DFT results

r²SCAN+D4 gives stibnite antimony(III) sulfide (+4.5% biaxial strain in the (001) plane) a volume of 26 Å³/atom. When unstrained Sb2S3 (Pnma) is measured, the volume is 24.37 Å³/atom (diffraction).
vdW-DF3-opt2 predicts that In$_{2}$PbS$_{2}$Te$_{2}$ (space group R3m) has a volume of 27 Å³/atom.